DFT results

- K₂MnP₂ in No. 72: DFT-r2SCAN majority-minus-minority spin difference in the squared Drude plasma frequency Δ(ω_p²) 4.5 eV²
- SrCd₅Zn₂ in No. 71: DFT-r2SCAN magnetization M 0.00 μB per atom
- Ca₂CdP₂ in No. 36: r²SCAN+rVV10 atomic volume 23.4 Å³/atom; vs expt.: volume 23.95 Å³/atom (296 K, diffraction)
- Ba₂Cd in No. 139: DFT-r2SCAN bulk resistivity at room temperature 39.6 micro-ohm cm
- Ba₂C₆As in No. 166: r²SCAN+rVV10 atomic volume 17.0 Å³/atom
- Hf₂TlC MAX phase: DFT-PBEsol electrical resistivity of a square nanowire 8 nm wide at 300 K 18.9 micro-ohm cm
- MgTcB4 in Cmmm: DFT-r2SCAN density 4.81 g cm⁻³, formation energy ΔE_cp relative to the most competing phases 75 meV atom⁻¹, E_coh 5.71 eV atom⁻¹, DOS at E_F 0.24 per eV per atom
- RbLiHfTe₃ in No. 11: DFT-r2SCAN ε_s 17.1
- Na₂S in No. 160: r²SCAN+rVV10 formation enthalpy -1.22 eV atom⁻¹; vs expt.: Na2S (Fm-3m): formation enthalpy -365 kJ/mol (298 K, thermochemical tables)
- CuSeCN in No. 186: DFT-r2SCAN formation enthalpy 0.26 eV atom⁻¹
- KSr3BiO6 in R-3c, element: Sr: r²SCAN, harmonic min ω_opt(Γ) (r2SCAN, < 0 if imaginary) 71 cm^-1, r2SCAN frequency of the highest-lying Γ phonon before the LO-TO correction 553 cm^-1, lowest wavenumber of the cell-doubling phonons calculated with r2SCAN (negative if imaginary) 52 cm^-1, frequency of the most unstable phonon mode from r2SCAN (negative, or 0 if all modes are stable) 0 cm^-1, maximum phonon frequency (r2SCAN) 555 cm^-1, average phonon frequency (r2SCAN) 256 cm^-1
- PbTh₂O₂ in No. 139: DFT-r2SCAN magnetization M 0.00 μB per atom